Computed values

r2SCAN, static, by perturbation theory predicts that Ga₂Te₃ (Cc) has a zero-frequency NLO coefficient d for co-polarized fields, maximized over direction of 293.19 pm/V and a static powder SHG coefficient of 150.06 pm/V.

r2SCAN gives the (213) surface of Ag2ZnSnS4 (I-4) (remark: may be polar) a γ_surf of 0.54 J m-2.

r2SCAN gives Li₄Ti₂O₅(110) (Cmmm) a work function Φ of 2.69 eV.

r2SCAN gives Sr₅Al₆O₁₄ (Cmc2₁) a bulk modulus of 99 GPa.

phonons alone in r2SCAN, at 300 K predicts that CaGaGe (P3m1) has an electron MFP at 300 K (r²SCAN, incl. SOC correction if any) of 2.8 nm and an intrinsic (phonon-limited) resistivity ρe-ph at T = 300 K (r²SCAN plus SOC correction, if any) of 82.02 μΩ cm.

a thermal average over PBEsol's bands (fitted to HSE06's, with spin-orbit coupling) gives CdAlSbTe (R3m) a HSE06 hole conductivity mass m*_cond of 0.362 m0.

Meep, on r2SCAN with the gap of HSE06 predicts that Ti₃Sn₇O₂₀ (Cmmm) (gap: HSE06, wavelength: 234, period: 94, width: 28, height: 142) has a wire-grid extinction ratio (ER) at λ = 234 nm of 15.9 dB and a wire-grid transmittance T at λ = 234 nm of 54 %.

r2SCAN predicts that NaP (P2₁2₁2₁) has an aa component of the lattice thermal conductivity tensor at 300 K (BTE with r2SCAN force constants) of 1.35 W/m-K, a lattice contribution to the thermal conductivity along b at 300 K (Boltzmann transport, r2SCAN meta-GGA) of 0.87 W/m-K, a κL,c(300 K) from DFT (r2SCAN) + phonon BTE of 0.91 W/m-K, a Λ at κ_cum/κL = 0.5 (r2SCAN phonon BTE, 300 K) of 5.3 nm, a Tr(κL)/3 of the isotopically pure material at 300 K (BTE, r2SCAN functional) of 1.04 W/m-K and a 4ph scattering rate Γ_4ph normalised by the total rate for heat-carrying modes at 300 K (BTE with r2SCAN force constants) of 15.9 %.

r2SCAN+rVV10 predicts that Ca₄Se₃ (R3̄m) has a degree of current spin polarization (negative when minority-spin dominated) of 0.00 %, an rms group velocity of electrons at the Fermi energy of 2.96 10⁵ m/s, a minimum plasma energy ħω_p over all directions of 0.59 eV, a ρλ product of 134.9 10⁻¹⁶ Ω m², a resistivity–mean free path product along the most favorable axis of 100.0 10⁻¹⁶ Ω m² and a ρ0λ along the worst transport axis of 446.8 10⁻¹⁶ Ω m².

TASK gives Mo₂SeS₃ (P3m1) a calculated difference between the minimum direct gap and the fundamental gap with the TASK functional of 0.50 eV.

HSE06 predicts that Li₃CuV₄O₁₂ (C2) has a calculated bandgap of 1.83 eV.

phonons alone in r2SCAN, at 300 K gives Mg₃InN (Pm3̄m) an electron MFP at 300 K (r²SCAN, incl. SOC correction if any) of 15.1 nm and a phonon contribution to the electrical resistivity at 300 K of 11.94 μΩ cm.

r2SCAN+rVV10 predicts that chalcopyrite ZnSnAs₂ has a calculated Eg^dir of 0.35 eV. Measurements on it find a band gap of 0.7 eV (polycrystal, thermal gap from Arrhenius slope of high-temperature conductivity).

HSE06 gives Cu₂Ta₄O₁₁ (C2/c) a calculated Eg^dir of 2.84 eV, a calculated density of 8.19 g cm⁻³ and a ΔE vs. competing phases of 20 meV/atom.

HSE06 predicts that ilmenite-type LiNbO₃ has an optical dielectric constant of 3.90, a frequency of the lowest Γ-point optical mode of 170 cm-1 and a highest phonon frequency at Γ with the non-analytical term correction of 842 cm-1. Experiment gives LiNbO3 (R3c) an electronic permittivity of 4.5 (single crystal, at 1060 nm, square of refractive index at 1.06 um).

PBEsol gives La₃PtSi₂ (Pnma) a heat of formation of -0.86 eV per atom.

strained cells' levels (r2SCAN, without spin-orbit coupling) predicts that chalcopyrite CuAlTe₂ (temperature: 900, bands: hse06, carriers: electrons, doping: 19) has a conduction-band deformation potential of 5.4 eV.

the Boltzmann equation for a metal (on r2SCAN's electron-phonon coupling, with PBEsol's spin-orbit correction) gives Pd₃Bi₂S₂ (I2₁3) an electron MFP at 300 K (r²SCAN, incl. SOC correction if any) of 6.6 nm, a phonon contribution to the electrical resistivity at 300 K of 65.14 μΩ cm, a r2SCAN resistivity of a square wire of width 8 nm at 300 K, including any spin-orbit correction of 105.0 μΩ cm, an electron Drude lifetime τD at T = 300 K from r2SCAN, with spin–orbit correction if any of 10.1 fs, a ρ_max/ρ_min over directions (r2SCAN, SOC-corrected where applicable) of 1.00 and an electrical resistivity due to phonon scattering at 300 K in the direction of highest conductivity (r²SCAN plus any spin-orbit coupling correction) of 65.14 μΩ cm.

r2SCAN predicts that Sc₃ZrO(101̄1) (R3m) has a γ_surf of 1.57 J m-2.

r2SCAN predicts that YMoB₄ (Pbam) has a total magnetic moment per atom of 0.00 Bohr magnetons per atom.

r2SCAN+rVV10 gives In₄Sb₃Se(001) (I4/mmm) (a different cut) a γ_surf of 0.69 J m-2.

r2SCAN gives Mg₃CuGa₃ (C2/m) a heat of formation of -0.17 eV per atom.

PBEsol gives TiW (Cmmm) a cell volume per atom of 15.6 Å³/atom.

r2SCAN+rVV10 gives K₂PaF₇ (C2/c) (remark: with a line 88% as strong at 335 cm⁻¹) a Raman shift of the strongest line from 120 to 400 cm⁻¹ of 278 cm-1.

r2SCAN gives the (001) surface of WSi (P4/nmm) a work function Φ of 4.21 eV.

r2SCAN+U gives Mg₆HgMnO₈ (P4/mmm) a Λ50 (r2SCAN+U phonon BTE, 300 K) of 4.3 nm and a Γ_4ph/Γ_total of heat-carrying phonons at 300 K (r2SCAN+U, BTE) of 12.4 %.

a photodiode's simulation (drift-diffusion, with HSE06's gap and AMSET on r2SCAN's bands) predicts that BaPo (Fm-3m) has a photodiode 3 dB bandwidth of 1.38 GHz, a bandwidth-efficiency product of 1.38 GHz, a photocurrent density at saturation of 63.8 A/cm² and a QE at 193 nm of 100 %.

r2SCAN predicts that MgCdSe₂(100) (I4̄2d) has a γ_surf of 0.63 J m-2.

r2SCAN+rVV10 gives the (111) surface of CaAu (Cmcm) a work function Φ of 3.14 eV.

HSE06 predicts that Hf(SO4)2 (Pnma) has a calculated Eg^dir of 6.23 eV.

r2SCAN predicts that Ba₄Zr₃O₁₀ (I4/mmm) has an optical dielectric constant of 4.32, a frequency of the lowest Γ-point optical mode of 56 cm-1 and a highest phonon frequency at Γ with the non-analytical term correction of 696 cm-1.

r2SCAN predicts that Y₂ZrN₃(101̄) (C2/m) has a work function Φ of 1.65 eV.